DFT results

rock-salt NaCl, in the AgCl lattice; GW (G0W0 from PBE); calculated band gap: 8.27 eV [observed: unstrained NaCl (Fm-3m): optical gap = 7.9 eV (lowest absorption peak)]
Ga3Al2P5 [R3m, no. 160]; DFT-PBEsol; formation energy: -0.47 eV/atom
Zn3CuO4 [Cm, no. 8]; SevenNet-l3i5 (machine-learned potential); bulk modulus: 121 GPa
FeVO4 [Cmmm]; DFT-PBEsol; volume: 9.1 Å³/atom [observed: FeVO4 (Cmcm): volume = 11.86 Å³/atom (diffraction)]
ZnTe [F-43m]; DFT-PBE; volume: 29.5 Å³/atom [observed: volume = 28.22 Å³/atom (diffraction)]
Sn2CGe [P-4m2, no. 115]; PET-OMAD-S (machine-learned potential); shear modulus (Hill average): 29.41 GPa; Young's modulus (Hill average): 78.35 GPa; elastic constant C11: 124.2 GPa; elastic constant C12: 48.48 GPa; elastic constant C13: 61.47 GPa; elastic constant C33: 107.9 GPa
rutile GeO2 [P42/mnm]; rigid-ion Morse (force field); lowest optical phonon at the zone centre (negative if imaginary): 217.9 cm⁻¹
In3Pd5 [Pbam, no. 55], (010) plane strained biaxially by -1%; DFT-PBE; density of states within about 0.4 eV of the Fermi level: 0.339 states/eV per atom; energy relative to the unstrained cell: 2.079 meV/atom; mean in-plane stress, positive in tension: -1.993 GPa